First-principles data

formula; space group; system; functional; remark; result; lab value
TiSnS4; -; ultrathin sheet, +2.4% biaxial strain in its plane; WC; -; valence band maximum below the vacuum level 6.49 eV; -
trigonal GaAl2P3; P3m1, trigonal; -; HSE06@PBE; -; calculated VBM–CBM gap 2.26 eV; -
trigonal CdHgSSe; P3m1, trigonal; -; DFT (PBEsol); -; compression modulus 55 GPa; -
orthorhombic Ag2MgGeS4; Aem2, orthorhombic; -; DFT (PBEsol); -; calculated VBM–CBM gap 0.74 eV; -
zinc-blende InAs; F-43m; -; PET-MAD-S 1.6+D3(BJ) (machine-learned potential); -; atomic volume 28.0 Å³ per atom; volume 27.79 Å³/atom (diffraction)
hexagonal NiFe; P-6m2, hexagonal; -1.6% uniaxial strain along [1-100]; SevenNet-l3i5 (machine-learned potential); -; atomic volume 11.2 Å³ per atom; unstrained NiFe (P4/mmm): volume 11.49 Å³/atom (diffraction)
monoclinic SiGe; Cm, monoclinic; -0.8% biaxial strain in the (001) plane; Tersoff (force field); -; atomic volume 21.0 Å³ per atom; -
RuCu2; Fm-3m; -; PET-OMat-S (machine-learned potential); -; minimum optical phonon frequency ω_min at the Γ point (imaginary modes negative) 164.7 cm-1; -
tetragonal SnSi2CGe2; I-4m2, tetragonal; -; PET-OMat-S (machine-learned potential); -; atomic volume 19.4 Å³ per atom; -
monoclinic HfTiTe4; Pc, monoclinic; -; TPSS; doubtful: it includes the strain energy of another functional's geometry; formation enthalpy -0.59 eV per atom; -
cubic PtCu3; Pm-3m, cubic; -; revPBE; -; density of states N(E) averaged over approximately EF ± 0.2 eV 0.446 states/eV per atom; -
theta-aluminium oxide; -; +2.4% uniaxial strain along [001]; DFT (LDA); -; calculated VBM–CBM gap 4.35 eV; unstrained Al2O3 (θ, C2/m): band gap 7.4 eV
monoclinic PtNi3Si4; Pm, monoclinic; on the lattice of PtNi3Ge4; DFT (PBEsol); -; density of states N(E) averaged over approximately EF ± 0.2 eV 0.314 states/eV per atom; -
tetragonal ZrMoRu2N2; P4mm, tetragonal; at 8 GPa; DFT (PBE); -; calculated VBM–CBM gap 0.00 eV; -
orthorhombic Fe2Co; Fmmm, orthorhombic; +0.75% biaxial strain in the (010) plane; MEAM (force field); -; "strain energy per atom 1.557 meV atom⁻¹; half-trace of the in-plane stress tensor (compression negative) 2.842 GPa"; -
RbLaZr2O6; Amm2; -; DFT (PBE); -; directionally averaged hole effective mass (harmonic mean) 1.436 m₀; -
tetragonal Fe3Co2Ni; P4/mmm, tetragonal; -2.4% biaxial strain in the (001) plane; DFT (PBEsol); doubtful; half-trace of the in-plane stress tensor (compression negative) -1.116 GPa; -
In2NSb; R3m; +0.75% uniaxial strain along [11-20]; DFT (r2SCAN); doubtful; average Fermi velocity 4.904 10⁵ m/s; -
Li2PTaO6; R3; -; MACE-MPA-0+D3(BJ) (machine-learned potential); -; "shear modulus (VRH average) 52.67 GPa; VRH Young's modulus 133.5 GPa; second-order elastic constant C11 279.4 GPa; second-order elastic constant C12 126.6 GPa; second-order elastic constant C13 14.66 GPa; second-order elastic constant C33 118.6 GPa"; -
cubic WMn2Sn; Fm-3m, cubic; +1.2% biaxial strain in the (001) plane; DFT (PBE); -; atomic volume 14.3 Å³ per atom; unstrained WMn2Sn (Fm-3m): volume 15.75 Å³/atom (diffraction)
monoclinic TiW3; C2/m, monoclinic; -1% uniaxial strain along [010]; DFT (r2SCAN); -; "unit-cell edge length a 9.566 Å; unit cell dimension b 4.424 Å; length of lattice vector c 6.365 Å; ρ 15.68 g/cm3; mean distance to the closest neighbouring atom 2.712 Å; smallest first-neighbour distance of tungsten 2.705 Å"; -
cubic CsKO; F-43m, cubic; -; MACE-MPA-0 (machine-learned potential); without LO-TO splitting; highest optical phonon frequency at Γ 136 cm-1; -
orthorhombic Ag3Cu3Bi2; Pmm2, orthorhombic; -1.5% biaxial strain in the (001) plane; PET-MAD-S 1.6 (machine-learned potential); -; atomic volume 18.4 Å³ per atom; -
hexagonal TaAl5; P6322, hexagonal; -; WC; doubtful: it includes the strain energy of another functional's geometry; formation enthalpy -0.16 eV per atom; -
monoclinic Hf2Ti2NbN5; Cm, monoclinic; -; PET-OMat-S (machine-learned potential); -; atomic volume 10.8 Å³ per atom; -
Ga3TeSeS; -; ultrathin sheet, +3% biaxial strain in its plane; DFT (r2SCAN); -; valence band maximum below the vacuum level 5.79 eV; -
CrMn2; Fmmm; -; rSCAN; doubtful; net magnetic moment μ 0.82 μB per atom; -
orthorhombic MoFe2B4; Immm, orthorhombic; +0.75% biaxial strain in the (100) plane; DFT (LDA); -; net magnetic moment μ 0.20 μB per atom; -
Sn5OSe4; I4/mmm; -; SevenNet-l3i5 (machine-learned potential); -; atomic volume 26.0 Å³ per atom; -
wurtzite boron monophosphide; P63mc, hexagonal; +1.5% uniaxial strain along [11-20]; DFT (PBE); -; "strain energy per atom 3.085 meV atom⁻¹; uniaxial stress (+ tensile, − compressive) 5.671 GPa"; -
Hf3ZrN2; Amm2; at 10 GPa; PET-OMat-S (machine-learned potential); -; atomic volume 14.9 Å³ per atom; -
tetragonal NiCu2Zn; P4/mmm, tetragonal; -; WC; -; formation enthalpy -0.13 eV per atom; -